First-principles data

Q: What does DFT-r2SCAN give for Br<sub>2</sub>CuFV (space group P2/m, #10)?
A: The atomic volume is 20.5 Å³ per atom.

Task: estimate the DFT-r2SCAN result for Cd<sub>6</sub>SeTe<sub>5</sub> (space group P31m, #157).
Answer: atomic volume 34.1 Å³ per atom

When Ge (Fd-3m) is measured, the volume is 22.64 Å³/atom (298 K, diffraction).
Q: What does PBE+rVV10L give for hexagonal-diamond Ge (space group P63/mmc)?
A: The atomic volume is 23.9 Å³ per atom.

Q: What does DFT-PBEsol give for D022 niobium trialuminide (space group I4/mmm, #139)?
A: The atomic volume is 15.7 Å³ per atom.

Task: estimate the DFT-PBEsol result for orthorhombic lithium magnesium nitride.
Answer: atomic volume 10.3 Å³ per atom

Q: What does DFT-PBE give for GeHf<sub>2</sub>Si<sub>2</sub>Zr (space group Cmmm, #65) (15 GPa)?
A: The atomic volume is 16.4 Å³ per atom.

Task: estimate the DFT (LDA) result for C14 ZrMn2 (space group P63/mmc).
Answer: atomic volume 13.4 Å³ per atom

Q: What does PET-MAD-S 1.6 (machine-learned potential) give for Al<sub>2</sub>BInSb<sub>4</sub> (space group R3m, #160)?
A: The atomic volume is 27.9 Å³ per atom.